| crystal | space group | functional | mean atomic volume [Å^3/atom] | observed |
|---|---|---|---|---|
| SnGeTe2 | R3m | r2SCAN+rVV10 | 29.6 | - |
| SbTeI | Pnma, orthorhombic | r2SCAN+D4 | 36.1 | SbTeI (C2/m): volume 34.63 Å³/atom (diffraction) |
| Si2O | P63/mmc, hexagonal | r2SCAN+D4 | 17.6 | - |
| strontium cadmium oxide SrCdO2 | I41/amd, tetragonal | DFT-r2SCAN | 15.0 | - |
| intermetallic In8Pb2Sn | R-3m, rhombohedral | DFT-r2SCAN | 27.5 | - |
| Fe3Co3Ni2 | Pmmm | DFT-r2SCAN | 11.2 | - |
| barium copper sulfide BaCu2S4 | P42/mnm, tetragonal | DFT-r2SCAN | 22.0 | - |
| NaAlTe2 | I-42d | r2SCAN+rVV10 | 33.0 | - |
| barium tantalum tungsten nitride Ba2TaW3N9 | P63/m, hexagonal | DFT-r2SCAN | 16.6 | - |
| potassium nickel oxide K3NiO4 | Fmm2, orthorhombic | r2SCAN+U | 17.1 | - |
| lanthanum tungsten oxide La2WO6 | P31c, trigonal | r2SCANh | 13.2 | La2WO6 (Pmn21): volume 15.04 Å³/atom (298 K, diffraction) |
| Ge2NbN4 | P63/mmc | DFT-r2SCAN | 11.8 | - |
| Bi2OSe2 | C2/m, monoclinic | r2SCAN+rVV10 | 25.4 | - |
| CaCuZnAl3 | P-6m2 | DFT-r2SCAN | 17.6 | - |
| Ti3Nb2C3N2 | P-3m1, trigonal | DFT-r2SCAN | 10.3 | - |
| AlNOF4 | Cmcm | r2SCAN+rVV10 | 11.9 | - |
| yttrium gold bismuth antimonide Y3Au3BiSb3 | R3c, rhombohedral | r2SCAN+rVV10 | 24.4 | - |
| MnAg4 | I4/m | DFT-r2SCAN | 16.9 | - |
| platinum vanadium oxide PtVO4 | I41md, tetragonal | r2SCAN+U | 10.4 | - |
| magnesium iridium sulfide MgIr2S4 | Fd-3m, cubic | DFT-r2SCAN | 18.7 | - |
| intermetallic Sc2Mg3Ga6Al9 | R-3m, rhombohedral | DFT-r2SCAN | 17.1 | - |
| Zr3Zn3N | Fd-3m | DFT-r2SCAN | 15.7 | - |
| Be10O7N2 | P3m1, trigonal | DFT-r2SCAN | 6.9 | - |
| Cu2Ga2Se3S | C2, monoclinic | DFT-r2SCAN | 21.0 | - |
| Mo2Si2O7 | C2/m, monoclinic | r2SCAN+U | 11.8 | - |
| potassium zinc titanium selenide K2ZnTiSe4 | I-42m, tetragonal | DFT-PBEsol | 25.3 | - |
| tin germanide Sn17Ge2 | P1, triclinic | DFT-r2SCAN | 33.8 | - |
| GaSeBr | Pnnm | HSE06+D3 | 26.7 | - |
| magnesium indium oxide MgIn2O4 | R3m, rhombohedral | DFT-r2SCAN | 13.0 | - |
| SrAcGaTiO6 | P42/mmc, tetragonal | PBE0 | 12.0 | - |
| niobium tin arsenide Nb6SnAs | F4132, cubic | DFT (LDA) | 16.9 | - |
| Lu4Bi3Te | Pm-3m | r2SCAN+rVV10 | 29.0 | - |